DFT results

crystal  space group  case  method  remark  result  experimental value
Ta2Al3  I4/mmm  -  OFR2  -  V/N 16.3 Å3/atom  -
Ag₇Pb  Fm3̄m  -  SCAN+rVV10  -  V/N 18.1 Å3/atom  -
CsCl-type VRu  -  +1.2% uniaxial strain parallel to [111]  HSE06 hybrid DFT  -  calculated E_g 0.00 eV  unstrained VRu (CsCl type, Pm-3m): band gap 0 eV (a metal, no gap)
C3H6N6O5  P21/c  at 1.5 GPa  rVV10  -  V/N 9.0 Å3/atom  C3H6N6O5 (P21/c) at ambient pressure: volume 9.64 Å³/atom (173 K, diffraction)
B-Ta₂O₅  C2/c  -1% equibiaxial strain in (100)  evGW@r²SCAN  -  calculated E_g 5.23 eV  Ta2O5 (phase not stated): band gap 4.0 eV (n-type)
CuInSn  C2/m  on the lattice of AuInSn  HSE06 hybrid DFT  -  calculated E_g 0.00 eV  -
LuCuP₂  P4/nmm  -  optB86b-vdW  doubtful: it includes the strain energy of another functional's geometry  formation energy per atom -0.88 eV atom⁻¹  -
MoWIr₆Ge₈  R3  -  r2SCAN meta-GGA  -  lattice parameter a 7.025 Å; lattice parameter c 17.39 Å; theoretical density 13.50 g cm⁻³; mean NN distance 2.439 Å; minimum distance from Ir to its nearest neighbors 2.421 Å; longest Ir bond length in the first coordination shell 2.499 Å  -
Y₄CNS₂  P2/m  +0.8% equibiaxial strain in (001)  r2SCAN meta-GGA  -  lattice parameter a 6.404 Å; unit-cell edge length b 3.702 Å; lattice parameter c 6.605 Å; theoretical density 4.996 g cm⁻³; mean NN distance 2.578 Å; minimum distance from N to its nearest neighbors 2.513 Å  -
Sc₂Ir₁₁AuIn₂  I4/mmm  lattice fixed to that of Sc₂Pt₁₁AuIn₂  DFT (PBEsol)  -  DOS within ~0.4 eV of E_F 0.988 states/eV per atom  -
KMgCuS₂  P2/c  -  HSE06 hybrid DFT  -  calculated min. direct gap 3.676 eV  -
Sr₂Pt₆Si  C2/m  -1.5% uniaxial strain parallel to [100]  r2SCAN meta-GGA  -  DOS within ~0.2 eV of E_F 0.315 states/eV per atom; total energy per atom referenced to zero strain 2.300 meV atom⁻¹; σ (uniaxial, tension positive) -2.523 GPa  -
Ru2NiAl2  I4mm  -2.4% uniaxial strain along [001]  DFT (PBEsol)  -  DOS within ~0.2 eV of E_F 1.087 states/eV per atom; total energy per atom referenced to zero strain 4.008 meV atom⁻¹; σ (uniaxial, tension positive) -4.204 GPa  -
HgZn₃S₄  R3m  -  GAM  -  calculated min. direct gap 1.133 eV  -
PdPt₅B₂  Immm  -  HSE06 hybrid DFT  -  calculated E_g 0.00 eV  -
HfSiGe₂O₈  C2/m  C2/m chemical order, 67% hetero-pairs  DFT (PBEsol)  -  V/N 9.8 Å3/atom  -
HfZr₃Mo₂Ge₄  Amm2  -  r2SCAN meta-GGA  -  lattice parameter a 3.816 Å; unit-cell edge length b 9.641 Å; lattice parameter c 9.632 Å; theoretical density 8.758 g cm⁻³; mean NN distance 2.617 Å  -
CoAl₃  P6₃/mmc  +1.5% uniaxial strain parallel to [0001]  HSE12s  -  V/N 13.6 Å3/atom  -
Ba4Sb2S  I4/mmm  -  DFT-LDA  -  V/N 40.7 Å3/atom  -
Mg2SnHg2Te5  R3m  -  DFT (PBEsol)  -  formation energy per atom -0.40 eV atom⁻¹  -
BaSrMnO₄  I4mm  -  DFT (PBEsol)  -  formation energy per atom -2.50 eV atom⁻¹  -
C₄Se₆  P2₁/c  -  r²SCAN+D3(BJ)  doubtful: it relaxed to a cell whose proportions differ from the given one's by over 8%  V/N 21.8 Å3/atom  -
MgAuAs  P63/mmc  -  HSE06 hybrid DFT  doubtful  DOS within ~0.2 eV of E_F 0.116 states/eV per atom  -
Sc4S4TeSe  C2/m  -  rev-vdW-DF2  doubtful  electron effective mass m* 0.68 m₀  -
AgFeSnSe₄  Imma  +1% equibiaxial strain in (001)  HSE06 hybrid DFT  -  net spin moment 0.14 μB per atom  -
RhC₆N₆H₃  P3̄1m  -1.2% equibiaxial strain in (0001)  PET-OMat-S (machine-learned potential)  -  total energy per atom referenced to zero strain 0.280 meV atom⁻¹; ⟨σ_∥⟩ (tension positive) -0.289 GPa  -
Ta₃Nb₇  C2/m  -  HSE06 hybrid DFT  -  calculated E_g 0.00 eV  -
V₂Co₃Ni  C2  -  SOGGA11  -  formation energy per atom -0.11 eV atom⁻¹  -
Cs₂SeCl₂Br₄  I4/mmm  -  MACE-MPA-0+D3(BJ) (machine-learned potential)  -  V/N 33.7 Å3/atom  -
Cs₂SiH₆  Fm3̄m  -1% uniaxial strain parallel to [001]  r2SCAN meta-GGA  -  calculated min. direct gap 3.186 eV  -
U₂Cu₂In  P4/mbm  -  DFT (PBEsol)  not the ground state  elastic modulus C44 53.85 GPa  -
Ag3Te6BrCl2  P1  -  DFT (PBEsol)  -  longest Cl bond length in the first coordination shell 2.910 Å  -